Computed values

compound; space group; system; lab value; functional; remark; result
AlAu; Pnma, orthorhombic; -; -; DFT (r2SCAN); -; "shear modulus 28 GPa; Young's modulus 78 GPa"
Sc4As2S3; C2/m; -; -; r²SCAN+rVV10; -; "density 3.77 g/cm³; energy above competing phases 20 meV/atom; cohesive energy 5.51 eV/atom; states at Fermi level 0.05 per eV per atom"
IrBi2O5; P2/c, monoclinic; -; -; r²SCAN+rVV10; -; volume 14.8 Å³ per atom
Sn3InCaCs3; Pnma, orthorhombic; -; -; DFT (r2SCAN); -; formation energy -0.39 eV per atom
SrTeF6; Pna2_1, orthorhombic; -; -; DFT (r2SCAN); -; "density 4.35 g/cm³; energy above competing phases 18 meV/atom; cohesive energy 4.16 eV/atom"
InBi3Se6; P2_1/m, monoclinic; -; Bi1.5In0.5Se3 (alloy, R-3m): band gap = 0.6 eV (film, optical); r²SCAN+rVV10; -; computed band gap 1.05 eV
Mo2SnO5; P2_1/c, monoclinic; -; -; r²SCAN+rVV10; -; volume 13.0 Å³ per atom
CrB2; R-3m, rhombohedral; -; CrB2 (P6/mmm): formation enthalpy = -130 kJ/mol (298 K); DFT (r2SCAN); -; formation energy -0.33 eV per atom
TiSeF8; P-1, triclinic; -; -; r²SCAN+rVV10; -; formation energy -2.74 eV per atom
InZrN; P3m1; -; -; DFT (r2SCAN); -; "density 7.17 g/cm³; energy above competing phases 135 meV/atom; cohesive energy 5.46 eV/atom; states at Fermi level 0.31 per eV per atom"
Ni3Hf2As3; Pnma, orthorhombic; spin polarization neglected; -; r²SCAN+rVV10; -; formation energy -0.73 eV per atom
FrK2As; Fm-3m; (210) surface; -; DFT (PBEsol); perhaps lowered by a distortion; surface energy 0.19 J/m²
Ti4GaO8; Cm, monoclinic; -; -; r²SCAN+U; -; volume 11.9 Å³ per atom
TiRu2P3; Pnma; -; -; r²SCAN+rVV10; -; "density 6.67 g/cm³; energy above competing phases 110 meV/atom; cohesive energy 5.63 eV/atom; states at Fermi level 0.41 per eV per atom"
Ru2Ba3P4; Immm, orthorhombic; -; -; DFT (r2SCAN); -; "density 5.42 g/cm³; energy above competing phases 121 meV/atom; cohesive energy 4.61 eV/atom; states at Fermi level 0.43 per eV per atom"
AlGaAg2Te4; I-4, tetragonal; -; -; derived from r²SCAN and from the RPA on formation and cohesion (on r²SCAN's orbitals); -; disagreement between the RPA's formation energy and the functional's 0.02 eV per atom